Computed values

formula & symmetry & system & experimental value & method & result \\
\hline
tetragonal PtHg8 & I4/mmm, #139 & - & - & r2SCAN+SOC & DOS within ~0.2 eV of EF 0.419 states/eV per atom \\
Mo2TiS6 & P-31m & - & - & PBEsol+SOC & DOS within ~0.2 eV of EF 0.500 states/eV per atom \\
TaSiC2 & R3m & - & - & SCAN & DOS within ~0.2 eV of EF 0.381 states/eV per atom; ⟨vF⟩ 4.271 10⁵ m/s \\
famatinite Cu3SbS4 & I-42m & -0.8% uniaxial strain along [110] & - & DFT-PBEsol & DOS within ~0.2 eV of EF 0.249 states/eV per atom; strain-induced change in total energy 0.309 meV/atom; uniaxial stress (tension positive) -0.607 GPa \\
orthorhombic YCo & Cmcm, #63 & - & - & DFT (LDA) & DOS within ~0.2 eV of EF 1.082 states/eV per atom; ⟨vF⟩ 1.686 10⁵ m/s \\
B2 FeRh & - & - & Young's modulus = 170 GPa (measured Young's modulus) & DFT (LDA) & DOS within ~0.2 eV of EF 1.296 states/eV per atom; ⟨vF⟩ 2.930 10⁵ m/s; spin polarisation of the electronic states near the Fermi level -52.80 %; isotropic shear modulus μ (Hill approximation) 77.84 GPa; Hill-averaged Young's modulus 208.7 GPa; elastic stiffness constant C11 271.4 GPa \\
delta-WC & - & +1.5% biaxial strain parallel to (11-20) & - & MS-PBEl & DOS within ~0.2 eV of EF 0.135 states/eV per atom; strain-induced change in total energy 12.79 meV/atom; mean biaxial stress (tension positive) 13.12 GPa \\
Zr6PdSe2 & P-62m & - & - & SCAN & DOS within ~0.2 eV of EF 0.498 states/eV per atom \\
δ-Pd2Al3 & P-3m1 & - & - & N12 & DOS within ~0.2 eV of EF 0.248 states/eV per atom \\
trigonal ZrMo2SiC4 & P3m1, #156 & (11-20) biaxial strain, ε∥ = +1%, ε⊥ = 0 & - & TM & DOS within ~0.2 eV of EF 0.351 states/eV per atom \\
hexagonal Ge2Si & P-62m, #189 & - & - & DFT-PBEsol & DOS within ~0.2 eV of EF 0.447 states/eV per atom \\
tetragonal Rh3IrAl4 & P4/mmm, #123 & 10 GPa & - & DFT-PBEsol & DOS within ~0.2 eV of EF 0.264 states/eV per atom \\
tetragonal Pt3In & I4/mmm, #139 & - & - & DFT-HSE06 & DOS within ~0.2 eV of EF 0.557 states/eV per atom; ⟨vF⟩ 5.177 10⁵ m/s; isotropic shear modulus μ (Hill approximation) 48.41 GPa; Hill-averaged Young's modulus 134.9 GPa; elastic stiffness constant C11 258.9 GPa; elastic stiffness constant C12 164.9 GPa \\
hexagonal BaMoSe3 & P6_3/mmc, #194 & - & - & DFT-r2SCAN & DOS within ~0.2 eV of EF 0.390 states/eV per atom; spin polarisation of the electronic states near the Fermi level 67.17 %; highest spin magnetic moment among all atomic sites 1.404 μ_B \\
cubic AlYAg2 & Fm-3m, #225 & - & - & WC & DOS within ~0.2 eV of EF 0.371 states/eV per atom; ⟨vF⟩ 6.886 10⁵ m/s \\
rhombohedral ZnCuHf2O6 & R3, #146 & - & - & rMS-RPBEl & DOS within ~0.2 eV of EF 0.440 states/eV per atom; spin polarisation of the electronic states near the Fermi level -100 %; highest spin magnetic moment among all atomic sites 0.669 μ_B \\